Calculated properties

formula  symmetry  system  theory  remark  result  lab value
Ni7Hg  Fm-3m  -  PBEsol  without LO-TO splitting  highest phonon wavenumber at q = 0 (without LO–TO splitting) 309 cm⁻¹  -
tetragonal ScPd₂Ag  P4/mmm  -  AM05  -  average DOS within approximately ±0.2 eV of the Fermi level 0.370 states/eV per atom; mean magnitude of the group velocity on the Fermi surface 2.393 10⁵ m/s  -
orthorhombic La₂CuPS₅  Ima2  -  HSE06  -  lowest Γ-point phonon frequency excluding acoustic modes (imaginary reported as negative) -52.85 cm⁻¹  -
monoclinic Fe₂Pd₃Ni  C2/m  -  r2SCAN  without LO-TO splitting  highest phonon wavenumber at q = 0 (without LO–TO splitting) 230 cm⁻¹  -
trigonal MgZn₂N₂  P3̄m1  under biaxial strain of -1% in the (0001) plane  r2SCAN  -  lattice parameter a 3.278 Å; lattice parameter c 5.782 Å; volumetric mass density 5.650 g/cc; mean nearest-neighbour (NN) spacing 2.070 Å; distance from zinc to the closest atom in its first coordination shell 2.009 Å; maximum first-shell bond length around zinc 2.009 Å  -
tetragonal B₂AsSb  P4̄m2  -  MS2  -  volume per atom 15.7 Å³ per atom  -
La2Zr2O7  C2/m  -  RS-DDH  -  theoretical minimum direct band gap 6.547 eV  -
LiNbRhGa  F-43m  -  PET-MAD-S 1.6+D3(BJ) (machine-learned potential)  -  longitudinal sound speed in the polycrystalline material 5.558 km s⁻¹; speed of sound (shear waves, polycrystal) 2.873 km s⁻¹; Debye temperature from elastic constants 397.0 K  -
Ag2WS4  I-42m  +3% uniaxial strain along [100], other dimensions held  r2SCAN+rVV10  without LO-TO splitting  highest phonon wavenumber at q = 0 (without LO–TO splitting) 451 cm⁻¹  -
cubic SrFeO₃  -  -  LDA  -  net spin moment 0.64 μ_B/atom  saturation moment per atom 0.7 μB (in a saturating field, 4 K, pulsed-field magnetization along [111])
tetragonal ErFe₂Si₂  I4/mmm  under biaxial strain of +1% in the (001) plane  SevenNet-l3i5 (machine-learned potential)  -  strain energy 2.198 meV atom⁻¹; average in-plane stress (σxx + σyy)/2 (tensile > 0) 2.428 GPa  -
tetragonal Cs₂PtF₄Cl₂  I4/mmm  -  r2SCAN-L  -  formation enthalpy -2.00 eV/atom  -